First-principles data

With PBEsol, we obtain for ThGeSe (I4/mmm) a volume of 23.3 Å³ per atom.
With vdW-DF-cx, we obtain for CsCdTlF4 (I4mm) an E<sub>f</sub> of -2.41 eV/atom.
With r2SCAN, we obtain for ordered Mg<sub>0.75</sub>Cd<sub>0.25</sub>O (Cmmm) (external pressure of 5 GPa) a lowest q = 0 optical phonon frequency ν<sub>opt</sub> (minus sign if imaginary) of 163.1 cm-1, a mean κ<sub>lat</sub> (T = 300 K) of 11.29 W/(m K) and an isotropic average of the lattice thermal conductivity tensor at 300 K in the absence of isotopic disorder of 11.70 W/(m K).
Calculations on Rb2SnBrI3 (Immm) with LDA (remark: doubtful: it includes the strain energy of another functional's geometry) yield an E<sub>f</sub> of -1.38 eV/atom.
Calculations on Pt<sub>2</sub>IrSi<sub>3</sub> (P4/mmm) with LDA yield a volume of 13.7 Å³ per atom.
Calculations on Ge<sub>2</sub>Si (P3m1) (-2.25% biaxial strain parallel to (0001), zero out-of-plane strain) with r2SCAN yield a calculated minimum direct band gap of 1.324 eV.
With r2SCAN, we obtain for Ba4Po3S (Pm-3m) a harmonic mean of the directional hole effective masses of 0.372 m_0.
With HSE06, we obtain for Cs<sub>2</sub>MnCl<sub>5</sub>Br (I4mm) a maximum atom-resolved spin moment of 3.297 μB.
Calculations on ordered Mg<sub>0.5</sub>Hg<sub>0.5</sub>Te (C2/m) with WC yield a calculated VBM–CBM gap of 0.00 eV.
Calculations on Mg<sub>2</sub>S<sub>3</sub>O (P2<sub>1</sub>) with LDA yield an effective mass of electrons of 1.17 m_0.
Calculations on ordered Ga<sub>0.75</sub>Al<sub>0.25</sub>P (Amm2) (lattice parameters set to Ga<sub>3</sub>AlAs<sub>4</sub> values) with DD-RSH-CAM yield a calculated minimum direct band gap of 1.972 eV.
With r2SCAN-L, we obtain for Cd3Se2Te (P3m1) an E<sub>f</sub> of -0.64 eV/atom.
Calculations on Ta<sub>2</sub>FeCoCu<sub>4</sub> (Cmmm) with PBEsol (remark: without LO-TO splitting) yield a maximum zone-center phonon frequency (no LO-TO splitting) of 258 cm-1.
Calculations on AuSnBi (F-43m) with PET-OMAD-S (machine-learned potential) yield a volume of 26.8 Å³ per atom.
Calculations on Hf<sub>3</sub>Ti<sub>3</sub>Mo<sub>2</sub>Ga<sub>4</sub> (C2/m) with optB88-vdW (remark: doubtful: it includes the strain energy of another functional's geometry) yield an excess enthalpy over a mechanical mixture of Cmmm Ti<sub>3</sub>MoGa<sub>2</sub> and Cmmm Hf<sub>3</sub>MoGa<sub>2</sub> of 28.36 meV/atom.
With PBEsol, we obtain for Pt2Cu3Ag3 (Fmmm) an E<sub>f</sub> of 0.01 eV/atom.
Calculations on CsAuSe<sub>3</sub> (C2/c) with PBEsol yield a volume of 30.2 Å³ per atom. In experiments on CsAuSe3 (C2/c), the volume is 31.67 Å³/atom (diffraction).
Calculations on ZrTa<sub>2</sub>W (P4/mmm) with EAM (force field) (remark: without LO-TO splitting) yield a maximum zone-center phonon frequency (no LO-TO splitting) of 192 cm-1.
With PBEsol+DMFT, we obtain for BaFe2C2 (I4/mmm) a largest long-lived d-shell local moment in the paramagnetic state of 0.224 μB, a max. instantaneous d moment of 1.705 μB and a quasiparticle mass renormalisation of 1.297.
With HSE12s, we obtain for Nb<sub>6</sub>Cr (C2/m) (ε_[100] = -1%, uniaxial) a calculated VBM–CBM gap of 0.00 eV.
Calculations on NaLiCoSnO4 (P2/m) with PBEsol yield a calculated VBM–CBM gap of 0.00 eV.
With r2SCAN, we obtain for Sc<sub>3</sub>Rb<sub>2</sub>CuO<sub>6</sub> (C2/m) a volume of 14.3 Å³ per atom.
With vdW-DF2, we obtain for zinc-blende CdS (F-43m) (ε_[111] = -0.75%, uniaxial) an elastic strain energy of 0.337 meV/atom and a uniaxial stress (tension positive) of -0.411 GPa.
With PBEsol+DMFT, we obtain for Nb<sub>2</sub>V<sub>3</sub>Ni (R-3m) a largest long-lived d-shell local moment in the paramagnetic state of 0.246 μB, a max. instantaneous d moment of 1.900 μB and a quasiparticle mass renormalisation of 1.274.
With MACE-MPA-0+D3(BJ) (machine-learned potential), we obtain for ordered Mg<sub>0.5</sub>Zn<sub>0.5</sub>O (R3m) ((10-10)-plane biaxial strain: +3.6%) an elastic strain energy of 17.38 meV/atom and an average of the two in-plane principal stresses (tension taken as positive) of 6.346 GPa.
Calculations on CsKSn<sub>2</sub>O<sub>3</sub> (C2) with PBEsol yield a volume of 23.3 Å³ per atom.
With LDA, we obtain for CsTaOCl<sub>4</sub> (C2) (remark: doubtful: it includes the strain energy of another functional's geometry) an E<sub>f</sub> of -2.09 eV/atom.
Calculations on ZrAlB4 (Pmmm) (1 + 1 superlattice) with HISS yield a volume of 9.2 Å³ per atom.
Calculations on GaAl3As4 (P-43m) (+3% biaxial strain in the (001) plane, other dimensions held) with HSE06 yield a calculated minimum direct band gap of 1.714 eV. Experiment gives unstrained Ga0.25Al0.75As (alloy, F-43m) a smallest direct gap of 2.42 eV (300 K, Schottky barrier photoresponse).
Calculations on Pb<sub>3</sub>S<sub>2</sub>Br<sub>2</sub> (C2/m) with mBEEF yield an E<sub>f</sub> of -0.79 eV/atom.
With optPBE-vdW, we obtain for chalcopyrite AgInSe<sub>2</sub> (I-42d) a volume of 29.4 Å³ per atom. In the lab, AgInSe2 (I-42d) shows a volume of 27.27 Å³/atom (diffraction).
With PBEsol, we obtain for HfTa<sub>2</sub>VC<sub>2</sub> (Pm) (lattice parameters set to TiTa<sub>2</sub>VC<sub>2</sub> values) a room-temperature resistivity of 14.7 μΩ·cm.